First-principles data

At the PBEsol+D3(BJ) level, Ga3In9S5Se6Te (space group P31m) ((0001) biaxial strain, ε = -1%) shows a calculated band gap E_g of 0.68 eV.

According to MACE-MPA-0 (machine-learned potential), NiPtSn2Ti2 (space group R3m) has a bulk modulus B of 130 GPa.

According to PBE0@PBE, a 2D sheet of BiS6Sb3 (uniaxially strained in-plane by +0.5%, normal to a shortest lattice vector) (remark: doubtful) has an ionization energy of 6.26 eV.

According to r²SCAN, PbCd5S2Se4 (space group Cm) (+0.75% uniaxial strain along [010]) has a calculated lowest direct band-gap energy E_dir of 1.746 eV.

According to PBE, GeO8Si2W (space group C2/m) has a cell volume per atom of 9.6 Å³ per atom.

According to PET-OMat-S (machine-learned potential), MgHgZn2Te4 (space group Cm) (remark: without LO-TO splitting) has a highest phonon wavenumber at q = 0 (without LO–TO splitting) of 263 cm⁻¹.

According to PBE, Cr2Li3Zn3 (space group P4mm) has a ρ of 4.214 g/cc, a mean distance to the closest neighbouring atom of 2.733 Å, a lattice constant a of 3.998 Å, a length of lattice vector c of 7.914 Å and an average of the 13 shortest interatomic distances from the Cr site of 2.880 Å.

According to PBE, vanadium(IV) oxide (space group P2_1/c) (in the ZrO2 lattice) has a net spin moment of 0.33 μB/atom.

According to r²SCAN, a 2D sheet of Se4SnZr has a workfunction of 6.16 eV.

According to PBE, a 2D sheet of MoSSe (in the GeSSe lattice) has a calculated band gap E_g of 0.00 eV.

As measured, unstrained SiO2 (P3221) has a volume of 12.56 Å³/atom (diffraction). At the PET-OMat-S+D3(BJ) (machine-learned potential) level, α-quartz SiO2 (space group P3221) (+2% biaxial strain in the (0001) plane) shows a cell volume per atom of 13.1 Å³ per atom.

At the r²SCAN level, O6Pb2RuZr (space group Fm-3m) (8 GPa) shows a calculated band gap E_g of 0.00 eV.

At the PBE+SOC level, NiAs-type CuSn shows a DOS within ~0.2 eV of E_F of 0.330 states/eV per atom and a mean carrier speed at the Fermi energy of 10.82 10⁵ m/s.

When InS (orthorhombic, Pnnm) at ambient pressure is measured, the smallest direct gap is 2.58 eV (single crystal, 10 K, optical absorption). According to HSE06@PBE, indium(II) sulfide (space group R3m) (1.5 GPa) has a calculated lowest direct band-gap energy E_dir of 1.387 eV.

At the MACE-MPA-0 (machine-learned potential) level, LaLuO3 (space group P21/m) (+2% biaxial strain in the (001) plane) shows a strain energy of 3.546 meV atom⁻¹ and an average of the two in-plane principal stresses (tension taken as positive) of 1.674 GPa.

At the WC level, AlAs4GaIn2 (space group R3m) (remark: doubtful: it includes the strain energy of another functional's geometry) shows a formation energy from the elements of -0.27 eV atom⁻¹.